## MnN (manganese mononitride) (I4̄m2, No. 119)
LAK results
density of states within about 0.4 eV of the Fermi level: 0.615 states/eV per atom
largest spin moment on one atom: 2.868 μB
measured: MnN (θ, tetragonally distorted rocksalt, I4/mmm): ordered moment 3.3 μB (for Mn, 298 K, neutron powder diffraction)

## ordered Ge₀.₂Si₀.₈ (R3m, No. 160), (0001) biaxial strain, ε = -1.5%
GGA-PBEsol results
remark: doubtful: the gap is so narrow that the bands may be inverted
electron effective mass: 0.27 m_e

## PbBr₂ (lead bromide) (Cmce, No. 64), (001) biaxial strain, ε = +1%
PBE0@PBE results
calculated band gap: 3.99 eV
measured: unstrained PbBr2 (Pnma): band gap 4.1 eV (8 K, two-photon excitation spectroscopy)

## AgGaSTe (Aem2, No. 39)
GGA-PBEsol results
density: 5.518 g/cm³
mean distance to the nearest neighbour: 2.442 Å
lattice constant a: 8.400 Å
lattice constant b: 8.313 Å
lattice constant c: 11.63 Å
mean distance from the Ag site to its 4 nearest neighbours: 2.638 Å

## Ge3Si3N8 (R-3m), +0.5% biaxial strain in the (0001) plane
GGA-PBE results
electron effective mass: 0.35 m_e

## ordered Ga₀.₇₅Al₀.₂₅P (Cm, No. 8)
GGA-PBEsol results
mean distance from the P site to its 4 nearest neighbours: 2.359 Å

## Ti3NbAl2C2 (P-3m1), P-3m1 order with 0% unlike pairs
GGA-PBE results
density of states within about 0.4 eV of the Fermi level: 0.354 states/eV per atom

## TiMnO₄ (Pmn2₁, No. 31)
optB86b-vdW+U results
remark: not the ground state
magnetic moment: 0.50 μB/atom